NiAgIn (P3m1); DFT (LDA); atomic volume: 15.1 Å3/atom
Fe5Co3B4 (Cm), -2.4% biaxial strain in the (010) plane; MACE-MPA-0 (machine-learned potential); atomic volume: 8.6 Å3/atom
VMn2Sn (Fm-3m); DFT-PBE (remark: doubtful); atomic volume: 13.7 Å3/atom
RuIr (P-6m2), -1% biaxial strain in the (0001) plane; PET-OMat-S (machine-learned potential); atomic volume: 13.9 Å3/atom
TiPtSi2 (Pmn21); PET-MAD-S 1.6 (machine-learned potential); atomic volume: 15.5 Å3/atom
elpasolite K2LiScF6 (Fm-3m), pressurized to 6 GPa; DFT-r2SCAN; atomic volume: 12.3 Å3/atom
CoSi (Fm-3m); DFT-PBEsol; atomic volume: 12.2 Å3/atom
ZrTiN2 (R-3m); PET-OMAD-S (machine-learned potential); atomic volume: 10.5 Å3/atom
La2CH2 (I-4m2), at 8 GPa; DFT-PBEsol; atomic volume: 19.7 Å3/atom
TaNbW2C4 (P2/m), biaxially strained by -1% in the (100) plane; DFT-r2SCAN; atomic volume: 10.7 Å3/atom
SnGeSiO6 (Cc); SevenNet-0 (machine-learned potential); atomic volume: 13.1 Å3/atom
Sr2MnReO6 (Fm-3m); SevenNet-l3i5 (machine-learned potential); atomic volume: 13.4 Å3/atom
SnZrS2Se2 (P3m1); PBE+D3(BJ); atomic volume: 23.8 Å3/atom
V (vanadium metal) (Im-3m); PET-OMAD-S (machine-learned potential); atomic volume: 12.9 Å3/atom [lab value: volume 13.73 Å³/atom (diffraction)]
AgAl (Pmmn); DFT-PBE; atomic volume: 16.8 Å3/atom [lab value: AgAl (R-3m): volume 17.18 Å³/atom (diffraction)]
Ga3AlN4 (Cm), biaxially strained by +3% in the (100) plane; DFT (LDA); atomic volume: 11.5 Å3/atom
Ba2RuNbO6 (P4/mmm); SevenNet-l3i5 (machine-learned potential); atomic volume: 13.9 Å3/atom
MgZnO2 (Pmn21), -1.6% strain applied along the [001] axis; DFT-PBEsol; atomic volume: 11.9 Å3/atom
Ru4RhCo3 (Pmm2), biaxially strained by -2% in the (001) plane; DFT-PBEsol; atomic volume: 11.9 Å3/atom
FeB-type YPt, +2.4% strain applied along the [001] axis; PET-MAD-S 1.6 (machine-learned potential); atomic volume: 22.2 Å3/atom
SnHf3C2Ge2 (Pmm2); DFT-PBEsol; atomic volume: 20.5 Å3/atom
Ga4NPAs2 (P-42m), pressurized to 2 GPa; SevenNet-0 (machine-learned potential); atomic volume: 19.2 Å3/atom
Co3TeO6 (cobalt orthotellurate) (P-1); PBE+U; atomic volume: 11.5 Å3/atom [lab value: Co3TeO6 (C2/c): volume 11.28 Å³/atom (292 K, diffraction)]
GaAlBi2 (P-4m2), -2% strain applied along the [001] axis; DFT (LDA); atomic volume: 30.5 Å3/atom
NiAuSn8 (C222); DFT-r2SCAN; atomic volume: 24.0 Å3/atom
Ga7PAs6 (R3m), biaxially strained by -3.6% in the (0001) plane; PET-MAD-S 1.6 (machine-learned potential); atomic volume: 21.2 Å3/atom
VNbCP (P-6m2); PET-MAD-S 1.6 (machine-learned potential); atomic volume: 12.4 Å3/atom
WAlN2 (P3m1), biaxially strained by +1.5% in the (0001) plane; SevenNet-0 (machine-learned potential); atomic volume: 11.9 Å3/atom
PtSi (P213); vdW-DF-cx; atomic volume: 15.0 Å3/atom [lab value: PtSi (Pnma): volume 14.79 Å³/atom (diffraction)]
RuNbO4 (Cmmm), +1.2% biaxial strain in the (001) plane; MACE-MPA-0 (machine-learned potential); atomic volume: 11.8 Å3/atom
AgSb2Au (Cmmm), pressurized to 3 GPa; DFT (LDA); atomic volume: 20.8 Å3/atom
PbZrO3 (lead zirconium oxide) (P4mm); WC; atomic volume: 14.4 Å3/atom [lab value: PbZrO3 (Pbam): volume 14.25 Å³/atom (300 K, diffraction)]